First-principles data

r2SCAN meta-GGA predicts that F6MnPb (space group P-1, #2) (same cell size and shape as MnSnF6) has a net magnetization of 0.00 μ_B/atom. rVV10 gives CrGa2S4 (space group P-3m1, #164) (-1.5% biaxial strain parallel to (0001)) a net magnetization of 0.32 μ_B/atom. PBEsol+SOC gives AuIrMnPt (space group Pmmm, #47) a net magnetization of 0.00 μ_B/atom. As measured, Co2LaP2 (I4/mmm) has a net moment of 0.184 μB/atom (at 2 K, from Arrott plots of the magnetisation, on a single crystal). WC predicts that ThCr2Si2-type Co2LaP2 (external pressure of 6 GPa) has a net magnetization of 0.21 μ_B/atom. DFT-LDA gives MgNi2Ti (space group Fm-3m, #225) (same cell size and shape as MgZrNi2) a net magnetization of 0.00 μ_B/atom. r²SCAN+rVV10 predicts that NiRhCo8 (space group P4/m) has a net magnetization of 1.66 μ_B/atom. r2SCAN meta-GGA predicts that L12 CrPd3 (applied [110]–[001] shear of +6.75%) (remark: not the ground state) has a net magnetization of 0.80 μ_B/atom. PBEsol+SOC gives FeInRu2 (space group R-3m, #166) a net magnetization of 0.00 μ_B/atom. DFT-LDA gives Fe6AlGaGe4 (space group Immm) a net magnetization of 0.72 μ_B/atom. DFT-LDA predicts that Mn8SeTe7 (space group P3m1, #156) (same cell size and shape as Zn8SeTe7) has a net magnetization of 2.43 μ_B/atom. TASK predicts that Ba2LaO6Ru (space group R-3, #148) (-1% [0001] uniaxial strain) (remark: not the ground state) has a net magnetization of 0.30 μ_B/atom. HSE06 hybrid DFT gives Gd3Na2RbS6 (space group C2/m, #12) a net magnetization of 1.75 μ_B/atom. r2SCAN meta-GGA predicts that AlBiLaO6Ru (space group R3, #146) (external pressure of 12 GPa) has a net magnetization of 0.10 μ_B/atom. r2SCAN meta-GGA gives B2BiFeO6 (space group R-3, #148) (same cell size and shape as YFeB2O6) a net magnetization of 0.50 μ_B/atom. HSE06 hybrid DFT gives Cl3FRb2V (space group Immm, #71) (+2.4% strain along [001], no Poisson relaxation) (remark: not the ground state) a net magnetization of 0.43 μ_B/atom. PBEsol+SOC gives CaVZnF6 (space group P312) a net magnetization of 0.33 μ_B/atom. Experiment gives unstrained Co2GaHf (L2_1, Fm-3m) a saturation moment per atom of 0.135 μB. LDA (VWN) predicts that full-Heusler Co2GaHf (-2% [111] uniaxial strain) has a net magnetization of 0.20 μ_B/atom. r2SCAN meta-GGA predicts that CoGe2 (space group P-62m) has a net magnetization of 0.23 μ_B/atom. BLYP gives Co2Mo (space group Immm, #71) (+3% biaxial strain parallel to (001)) a net magnetization of 0.44 μ_B/atom. HSE06 hybrid DFT predicts that CrFe2ScN (space group P4/mmm) has a net magnetization of 0.60 μ_B/atom. GGA-PBEsol predicts that Co4NiPdSc6 (space group I4/mmm, #139) has a net magnetization of 0.07 μ_B/atom. r²SCAN+SOC gives Ni8Sn (space group I4/mmm, #139) (-3% biaxial strain parallel to (001)) a net magnetization of 0.41 μ_B/atom. HSE06 hybrid DFT gives GaMoY (space group P4/nmm, #129) a net magnetization of 0.21 μ_B/atom. r2SCAN meta-GGA predicts that Ni2O6SbSc (space group R3, #146) (-0.5% biaxial strain parallel to (11-20)) (remark: not the ground state) has a net magnetization of 0.40 μ_B/atom.